Computed values

When a Be dopant on a Sn site in ilmenite ZnSnO₃ (1 out of 8) is calculated with PBEsol+U, the computed widest gap near the Fermi level is 1.980 eV and the computed gap between filled and empty levels is 0.000 eV. When undoped ZnSnO3 (R-3) is measured, the band gap is 3.7 eV (powder, optical absorption).
We ran HSE06 on a (111)-oriented surface of Se (No. 221) (t_film = 16.1 Å) and found that its computed band gap is 0.0 eV. When bulk Se (P3121) is measured, the band gap is 1.8 eV (0 K).